Simulation summary

Compound  Space group  System  Functional  Remark  Theoretical smallest direct gap [eV]  experiment
NaLaZr2O6  Cm, no. 8  -  GW (G₀W₀@PBEsol)  -  5.629  -
Ti2CO2  I-4m2, no. 119  pressure: 3 GPa  GLLB-SC  -  1.809  -
Sn2S3Se  P3m1  +0.75% biaxial strain in the (0001) plane  rev-vdW-DF2  -  0.895  -
LaYO3  P3m1, no. 156  -  B3LYP  -  6.392  -
cubic perovskite BiAlO3  Pm-3m, no. 221  pressure: 8 GPa  GGA-PBE  -  2.032  -
wurtzite ZnO  P63mc  -  GW (G₀W₀@PBE)  -  1.591  band gap 3.2 eV (bulk)
Ge2Sb2S5  Cm  -  HSE06  -  0.831  -
monoclinic ZrO2  -  pressure: 7.5 GPa  GGA-PBE  -  3.886  ZrO2 (monoclinic, P21/c) at ambient pressure: smallest direct gap 5.3 eV (electron energy loss spectroscopy)
K2CaC2O6  R-3m, no. 166  (0001) plane strained biaxially by -1.5%  mBJ  -  6.942  -
ordered Sc0.5Ga0.5N  P3m1, no. 156  +3% biaxial strain parallel to (11-20), zero out-of-plane strain  GGA-PBE  -  1.762  -
Ca4BiI5  I4/mmm, no. 139  -  PBE+D3(BJ)  -  1.669  -
GaBAs2  P-4m2, no. 115  cell parameters taken from AlBAs2  HSE06  -  1.358  -
rock salt SnSe  -  -  GW (G₀W₀@PBEsol)  doubtful: the step to a band edge, which was taken from another method's bands, may not hold here  0.191  SnSe (orthorhombic (GeS-type, Pnma)): smallest direct gap 1.07 eV (single crystal, 20 K, photoreflectance)
Mg2Cd4S3Se3  P3m1, no. 156  pressure: 2 GPa  WC  -  0.937  -
GaBNP  P3m1  -  GW (G₀W₀@PBE)  -  1.412  -
MgZnSe2  P3m1  -  GGA-PBEsol  -  1.635  -